Benchmark for LuU4O4S5 (I4/mmm)

Volume. Calculations give 18.03 Å³/atom with DFT-r2SCAN. Experiment gives 17.65 Å³/atom (diffraction).